r²SCAN predicts that Ba3Sn2O5(OH)4 in No. 12 has a mass density of 6.10 g/cc, a decomposition energy (negative if stable) of 40 meV/atom and an E_coh per atom of 4.69 eV per atom.
evGW0 from PBE predicts that cubic ZnSe has an evGW0 direct band gap of 2.70 eV. Experimentally, it has a band gap of 2.67 eV (zincblende).
r2SCAN+U predicts that β-LiFePO4 has an atomic volume of 10 A^3/atom. As measured, LiFePO4 (Pnma) has a volume of 10.41 Å³/atom (293 K, diffraction).
r2SCAN+U+rVV10 predicts that α-FeF3 has a formation energy of -2.6 eV per atom. Measurements on FeF3 (R-3c) find a formation enthalpy of -1042 kJ/mol (298 K).